formula	space group	system	functional	result	lab value
TaVO4	I41md	gap: own, wavelength: 633, thickness: 200	r2SCAN+U+rVV10 with independent particles and r2SCAN+U+rVV10's gap	spread of the onset of absorption between polarisations 0.17 eV; absorption coefficient at 633 nm 5.09 per μm; limiting solar efficiency of a film 200 nm thick 21.1 %; electronic permittivity by independent particles 6.10	-
pyrite-type MgTe₂	-	gap: own, wavelength: 1550, thickness: 500	r2SCAN with independent particles and HSEsol's gap	spread of the onset of absorption between polarisations 0.00 eV; absorption coefficient at 1550 nm 0.00 per μm; limiting solar efficiency of a film 500 nm thick 11.8 %; electronic permittivity by independent particles 8.61	-
InMoTe₂Br	Pca2₁, No. 29	-	r2SCAN+rVV10 with independent particles and HSE06's gap	spread of the onset of absorption between polarisations 0.42 eV; electronic permittivity by independent particles 11.01; limiting solar efficiency of a film 500 nm thick 31.4 %; absorption coefficient at 589 nm 18.27 per μm	-
BSb	F4̄3m, No. 216	-	r2SCAN with independent particles and G0W0's gap	spread of the onset of absorption between polarisations 0.00 eV; electronic permittivity by independent particles 9.87; limiting solar efficiency of a film 500 nm thick 0.4 %; absorption coefficient at 589 nm 0.00 per μm	-
pyrite-type SiO₂	Pa3̄, No. 205	gap: own, wavelength: 193, thickness: 500	r2SCAN with independent particles and r2SCAN0's gap	spread of the onset of absorption between polarisations 0.00 eV; absorption coefficient at 193 nm 0.00 per μm; limiting solar efficiency of a film 500 nm thick 0.0 %; electronic permittivity by independent particles 3.28; Abbe number 116.4	SiO2 (amorphous): electronic permittivity = 2.13
ZnSiSb₂	I4̄2d, No. 122	gap: own, wavelength: 589, thickness: 500	r2SCAN with independent particles and r2SCANh's gap	spread of the onset of absorption between polarisations 0.10 eV; absorption coefficient at 589 nm 9.22 per μm; limiting solar efficiency of a film 500 nm thick 23.3 %; electronic permittivity by independent particles 12.69	-
Rb₄Re₂O₉	P1, No. 1	gap: G0W0, wavelength: 470, thickness: 500	r2SCAN with independent particles and G0W0's gap	spread of the onset of absorption between polarisations 0.47 eV; absorption coefficient at 470 nm 0.00 per μm; limiting solar efficiency of a film 500 nm thick 0.0 %; electronic permittivity by independent particles 2.95; Abbe number 38.6	-
YSiBrF₄	P2₁/m, No. 11	-	r2SCAN with independent particles and HSE06's gap	spread of the onset of absorption between polarisations 3.24 eV; electronic permittivity by independent particles 2.67; limiting solar efficiency of a film 500 nm thick 4.0 %; absorption coefficient at 589 nm 0.00 per μm	-
GdAu3O6	I41/a	gap: HSE06, wavelength: 1064, thickness: 500	r2SCAN with independent particles and HSE06's gap	spread of the onset of absorption between polarisations 0.01 eV; absorption coefficient at 1064 nm 0.00 per μm; limiting solar efficiency of a film 500 nm thick 2.3 %; electronic permittivity by independent particles 5.86; Abbe number 15.3	-
SmCuO3	R-3c	-	r2SCAN+U with independent particles and r2SCAN+U's gap	spread of the onset of absorption between polarisations 0.13 eV; electronic permittivity by independent particles 12.17; absorption coefficient at 589 nm 53.99 per μm; limiting solar efficiency of a film 30 nm thick 18.3 %	-
NaScTi₁₅O₃₂	Pmm2, No. 25	gap: HSE06, wavelength: 589, thickness: 500	r2SCAN with independent particles and HSE06's gap	spread of the onset of absorption between polarisations 0.42 eV; absorption coefficient at 589 nm 0.00 per μm; limiting solar efficiency of a film 500 nm thick 0.0 %; electronic permittivity by independent particles 3.88; Abbe number 24.0	-
Zn2TaN3	Imm2	gap: HSE06, wavelength: 589, thickness: 500	r2SCAN with independent particles and HSE06's gap	spread of the onset of absorption between polarisations 1.17 eV; absorption coefficient at 589 nm 0.00 per μm; limiting solar efficiency of a film 500 nm thick 1.6 %; electronic permittivity by independent particles 6.11; Abbe number 19.2	-
AgCuF₅	C2/c, No. 15	gap: HSE06, wavelength: 193, thickness: 500	r2SCAN with independent particles and HSE06's gap	spread of the onset of absorption between polarisations 0.13 eV; absorption coefficient at 193 nm 26.67 per μm; limiting solar efficiency of a film 500 nm thick 17.2 %; electronic permittivity by independent particles 5.35	-
GeS	Cmcm, No. 63	-	r2SCAN+D4 with independent particles and HSE06's gap	spread of the onset of absorption between polarisations 1.97 eV; limiting solar efficiency of a film 500 nm thick 18.4 %; electronic permittivity by independent particles 10.63	GeS (Pnma): electronic permittivity = 14.8 (along c)
Ti₂O₃	C2/c, No. 15	-	r2SCAN+U with independent particles and r2SCAN+U's gap	spread of the onset of absorption between polarisations 0.14 eV; electronic permittivity by independent particles 6.86; absorption coefficient at 589 nm 17.11 per μm; limiting solar efficiency of a film 30 nm thick 10.6 %	Ti2O3 (R-3c): electronic permittivity = 27.7 (along c, IR reflectance oscillator fit)
Hf2TiNb3O9N3	P21	gap: HSE06, wavelength: 589, thickness: 500	r2SCAN with independent particles and HSE06's gap	spread of the onset of absorption between polarisations 0.07 eV; absorption coefficient at 589 nm 0.00 per μm; limiting solar efficiency of a film 500 nm thick 0.6 %; electronic permittivity by independent particles 6.33; Abbe number 18.7	-
In₂PTe	P3̄m1, No. 164	-	r2SCAN+rVV10 with independent particles and HSE06's gap	spread of the onset of absorption between polarisations 0.54 eV; electronic permittivity by independent particles 9.44; limiting solar efficiency of a film 500 nm thick 26.1 %; absorption coefficient at 589 nm 6.17 per μm	-
Pb₄MgSeS₄	I4/m, No. 87	gap: HSE06, wavelength: 589, thickness: 500	r2SCAN+rVV10 with independent particles and HSE06's gap	spread of the onset of absorption between polarisations 0.04 eV; absorption coefficient at 589 nm 5.06 per μm; limiting solar efficiency of a film 500 nm thick 25.8 %; electronic permittivity by independent particles 11.15	-
B₃N₂	I4̄3d, No. 220	-	r2SCAN with independent particles and HSE06's gap	spread of the onset of absorption between polarisations 0.00 eV; electronic permittivity by independent particles 4.67; limiting solar efficiency of a film 500 nm thick 6.8 %; absorption coefficient at 589 nm 0.00 per μm	-
ε-Fe₂O₃	-	-	r2SCAN+U with independent particles and r2SCAN+U's gap	spread of the onset of absorption between polarisations 0.04 eV; electronic permittivity by independent particles 5.92; absorption coefficient at 589 nm 0.00 per μm; limiting solar efficiency of a film 30 nm thick 5.5 %	Fe2O3 (α, R-3c): electronic permittivity = 6.7 (along c, 298 K, infrared-active phonon modes)
ordered CuSn₀.₅Si₀.₅S₂	P3₁21, No. 152	gap: HSE06, wavelength: 589, thickness: 500	r2SCAN with independent particles and HSE06's gap	spread of the onset of absorption between polarisations 0.03 eV; absorption coefficient at 589 nm 0.00 per μm; limiting solar efficiency of a film 500 nm thick 7.2 %; electronic permittivity by independent particles 7.38	-
AgThNTe	P4/nmm, No. 129	gap: HSE06, wavelength: 795, thickness: 500	r2SCAN with independent particles and HSE06's gap	spread of the onset of absorption between polarisations 0.72 eV; absorption coefficient at 795 nm 0.00 per μm; limiting solar efficiency of a film 500 nm thick 19.6 %; electronic permittivity by independent particles 9.14	-
ordered Hf₀.₅Zr₀.₅Cl₄	C2, No. 5	gap: HSE06, wavelength: 589, thickness: 500	r2SCAN+rVV10 with independent particles and HSE06's gap	spread of the onset of absorption between polarisations 0.06 eV; absorption coefficient at 589 nm 0.00 per μm; limiting solar efficiency of a film 500 nm thick 0.0 %; electronic permittivity by independent particles 3.82; Abbe number 23.9	-
SrSn2S3	Imm2	-	r2SCAN+rVV10 with independent particles and HSE06's gap	spread of the onset of absorption between polarisations 0.61 eV; electronic permittivity by independent particles 13.03; limiting solar efficiency of a film 500 nm thick 24.0 %; absorption coefficient at 589 nm 20.67 per μm	-